DFT results

| compound | space group | method | remark | calculated band gap [eV] | lab value |
|---|---|---|---|---|---|
| Mg3CdSe4 | Pmn21 | r²SCAN | - | 2.73 | - |
| monoclinic LaCuTeS | P2_1/c | HSE | - | 1.05 | - |
| monoclinic Pb4Hf3TiO12 | Pm | DD-r²SCANH with spin-orbit coupling | - | 4.17 | - |
| orthorhombic Sr3Mg4Ge4 | Immm | r²SCAN+rVV10 | - | 0.00 | - |
| orthorhombic Li2MgH4 | Cmmm | HSE | - | 5.04 | - |
| monoclinic SmBi2TiNbO9 | P2_1 | HSEsol | 4f levels left out | 3.93 | - |
| cubic PdSb2 (palladium diantimonide) | Pa-3 | r²SCAN | - | 0.00 | band gap 0 eV (a metal, no gap) |
| orthorhombic RbVO3 (rubidium metavanadate) | Pbcm | HSE | - | 4.79 | band gap 3.1 eV (powder, 295 K, diffuse reflectance) |
| baddeleyite-type hafnium dioxide | - | an optimally tuned hybrid with spin-orbit coupling | - | 6.39 | band gap 5.7 eV (monoclinic) |
| orthorhombic Mg2InSbN4 | Pmn2_1 | HSE | - | 2.29 | - |
| rhombohedral LiScS2 | R-3m | HSE | - | 2.50 | - |
| rhombohedral GaS (gallium monosulfide) | R-3m | HSE | - | 2.41 | GaS (3-layer polytype, R-3m): band gap 2.55 eV (film, room-temperature photoluminescence) |
| monoclinic Sr4CaO5 | C2/m | r²SCAN0 | - | 5.92 | - |
| rhombohedral Cs10Mo6N15 | R-3c | r²SCAN | - | 0.00 | - |
| trigonal MgNbBr6 | P-31c | HSE | - | 1.42 | - |
| orthorhombic RuSi2 | Cmce | an optimally tuned hybrid with spin-orbit coupling | - | 0.80 | - |
| 2H-CuAlO2 | P63/mmc | HSE | - | 3.49 | - |
| Cd2Zn2TeSe3 | C2 | TASK | - | 2.14 | - |
| pyrite-type stannic oxide | Pa-3 | HSE | - | 2.57 | SnO2 (phase not stated): band gap 3.6 eV (macroscopic bulk) |
| LaMoO4 | P21/c | r²SCAN | - | 1.16 | - |
| monoclinic Mg5Cd2In5 | C2/m | r²SCAN | - | 0.00 | - |
| cubic Ca8N5 | F-43m | r²SCAN | - | 0.00 | - |
| tetragonal Ca3ZnO4 | P4/mmm | DD-r²SCANH with spin-orbit coupling | - | 5.20 | - |
| cubic NpIn3 | Pm-3m | r²SCAN | - | 0.00 | - |